{"formula": "CaHf(BO3)2", "sg": "Pmn21", "xc": "DFT (PBE)", "formation energy from the elements [eV atom⁻¹]": -2.78}
{"formula": "triclinic BaAl2SiTe6", "sg": "P1", "xc": "DFT (r2SCAN)", "magnetic moment per atom [Bohr magnetons per atom]": 0.00}
{"formula": "Na2O", "sg": "Pnma", "xc": "DFT (r2SCAN)", "ρ [g/cm3]": 2.16, "energy above the convex hull of competing phases [meV atom⁻¹]": 88, "E_coh per atom [eV atom⁻¹]": 2.93, "experiment": "Na2O (Fm-3m): density = 2.395 g/cm³, cohesive energy = 3.0369 eV per atom (atomization enthalpy from thermochemical formation enthalpies)"}
{"formula": "brownmillerite Ca2MnGaO5", "sg": "Ima2", "xc": "r²SCAN+U", "ρ [g/cm3]": 4.29, "energy above the convex hull of competing phases [meV atom⁻¹]": -13, "total density of states (TDOS) at EF [per eV per atom]": 0.06}
{"formula": "SrBiMnFeO6", "sg": "R3", "xc": "r²SCAN+U", "magnetic moment per atom [Bohr magnetons per atom]": 0.80}
{"formula": "Rb3AuHg2Pb2", "sg": "C2/m", "xc": "r²SCAN+rVV10", "shear modulus G [GPa]": 8, "elastic modulus [GPa]": 21}
{"formula": "RbBaCl3", "sg": "Pnma", "xc": "DFT (PBE)", "ρ [g/cm3]": 3.15, "energy above the convex hull of competing phases [meV atom⁻¹]": 38, "E_coh per atom [eV atom⁻¹]": 3.73}
{"formula": "tetragonal cesium protactinium oxide Cs3PaO4", "sg": "I-4m2", "xc": "r²SCAN, harmonic", "minimum optical phonon frequency at q = 0 (r2SCAN, imaginary given as negative) [cm-1]": 36, "ω_max(Γ) (r2SCAN, no LO-TO splitting) [cm-1]": 541, "softest cell-doubling zone-boundary phonon in r2SCAN (imaginary frequencies given as negative) [cm-1]": -27, "r2SCAN most negative phonon frequency (0 if no imaginary modes) [cm-1]": -27, "ω_max (r2SCAN) [cm-1]": 674}
{"formula": "CsRhP", "sg": "P63/mmc", "xc": "r²SCAN+rVV10", "magnetic moment per atom [Bohr magnetons per atom]": 0.00}
{"formula": "tetragonal potassium cobalt oxide KCoO2", "sg": "I-42d", "case": "element: Co", "xc": "r²SCAN+U+V (U and V by linear response)", "DFT+U+V bandgap Eg (r2SCAN functional) [eV]": 3.28}
{"formula": "cubic intermetallic UIn3", "sg": "Pm-3m", "xc": "DFT (r2SCAN)", "shear modulus G [GPa]": 43.8, "elastic modulus [GPa]": 108}
{"formula": "Ba3Mn9Sb2As6", "sg": "I-4m2", "xc": "r²SCAN+rVV10", "formation energy from the elements [eV atom⁻¹]": -0.77}
{"formula": "monoclinic cesium tin sulfide Cs2SnS2", "sg": "C2/m", "xc": "DFT (r2SCAN)", "average volume per atom [A^3/atom]": 42.1}
{"formula": "hexagonal intermetallic GdMgAg", "sg": "P-62m", "xc": "DFT (r2SCAN)", "average volume per atom [A^3/atom]": 24.0}
{"formula": "CsKTe3", "sg": "Cmc21", "xc": "r²SCAN+rVV10", "average volume per atom [A^3/atom]": 41.4}
{"formula": "hexagonal KMn(CO3)F", "sg": "P-6c2", "xc": "DFT (r2SCAN)", "magnetic moment per atom [Bohr magnetons per atom]": 0.00}
{"formula": "TiFeSi", "sg": "Ima2", "xc": "DFT (PBE)", "ρ [g/cm3]": 5.63, "energy above the convex hull of competing phases [meV atom⁻¹]": -19, "E_coh per atom [eV atom⁻¹]": 5.66, "total density of states (TDOS) at EF [per eV per atom]": 0.39, "experiment": "density = 5.51 g/cm³ (ordered Fe2P-type superstructure, orthorhombic, X-ray density)"}
{"formula": "spinel FeV2O4", "xc": "DFT (PBE)", "average volume per atom [A^3/atom]": 10.6, "experiment": "volume = 10.79 Å³/atom (diffraction)"}
{"formula": "Cs7Fe4As4Br5", "sg": "P4/mmm", "xc": "DFT (r2SCAN)", "ρ [g/cm3]": 4.85, "energy above the convex hull of competing phases [meV atom⁻¹]": 29, "E_coh per atom [eV atom⁻¹]": 3.27, "total density of states (TDOS) at EF [per eV per atom]": 0.19}
{"formula": "ScSbO3", "sg": "R-3", "xc": "optB86b-vdW", "ρ [g/cm3]": 4.42, "energy above the convex hull of competing phases [meV atom⁻¹]": 50}
{"formula": "SrSiF6", "sg": "I4/m", "xc": "the Bethe-Salpeter equation (on r²SCAN's bands)", "BSE-calculated electron–hole binding energy of the lowest-lying spin-singlet exciton [eV]": 2.028, "energy offset ΔE of the lowest optically bright exciton from the lowest singlet state [meV]": 796, "total oscillator strength of the lowest bright exciton [per nm³]": 4.84, "oscillator strength of the first bright exciton along its strongest polarization direction [per nm³]": 7.3, "energy of the lowest singlet exciton relative to the lowest triplet [meV]": 167.6}
{"formula": "Ruddlesden-Popper Sr3Fe2O6", "sg": "I4/mmm", "xc": "r²SCAN+U", "largest local moment [Bohr magnetons]": 3.73, "Js [T]": 0.00, "ferromagnetic stabilization energy relative to the lowest competing magnetic order [meV per magnetic atom]": -203}
{"formula": "cubic intermetallic SrCaPd", "sg": "F-43m", "xc": "DFT (r2SCAN)", "ρ [g/cm3]": 4.08, "energy above the convex hull of competing phases [meV atom⁻¹]": 70, "E_coh per atom [eV atom⁻¹]": 3.09, "total density of states (TDOS) at EF [per eV per atom]": 0.28}
{"formula": "monoclinic Ag2P2O7", "sg": "C2/m", "xc": "DFT (r2SCAN)", "average volume per atom [A^3/atom]": 14.4}
{"formula": "BaPtSn3", "sg": "I4mm", "xc": "DFT (r2SCAN)", "magnetic moment per atom [Bohr magnetons per atom]": 0.00}
{"formula": "Na2TiO3", "sg": "C2/m", "xc": "hybrid DFT (HSE06)", "calculated Eg^dir [eV]": 5.02, "ρ [g/cm3]": 3.60, "energy above the convex hull of competing phases [meV atom⁻¹]": 32, "experiment": "Na2TiO3 (phase not stated): density = 3.19 g/cm³"}
{"formula": "rhombohedral AgCo2SeCl3", "sg": "R-3m", "xc": "DFT (r2SCAN)", "ρ [g/cm3]": 4.55, "energy above the convex hull of competing phases [meV atom⁻¹]": 118, "E_coh per atom [eV atom⁻¹]": 3.29}
{"formula": "hexagonal Ru8B7P", "sg": "P-6m2", "xc": "DFT (r2SCAN)", "formation energy from the elements [eV atom⁻¹]": -0.35}
{"formula": "tetragonal nickel palladium sulfide Ni3PdS4", "sg": "P42/m", "case": "compare: mixture", "xc": "DFT (LDA)", "DFT-LDA atomic volume [A^3/atom]": 14.25, "LDA formation energy [eV atom⁻¹]": -0.397}
{"formula": "Cs2NaCl3", "sg": "P63/mmc", "xc": "r²SCAN+rVV10", "average volume per atom [A^3/atom]": 37.9}
{"formula": "tetragonal intermetallic TiGa", "sg": "I41/amd", "xc": "DFT (r2SCAN)", "magnetic moment per atom [Bohr magnetons per atom]": 0.00}
{"formula": "rhombohedral europium oxide Eu2O3", "sg": "R-3c", "xc": "DFT (r2SCAN)", "largest local moment [Bohr magnetons]": 5.95, "Js [T]": 1.80, "ferromagnetic stabilization energy relative to the lowest competing magnetic order [meV per magnetic atom]": 6}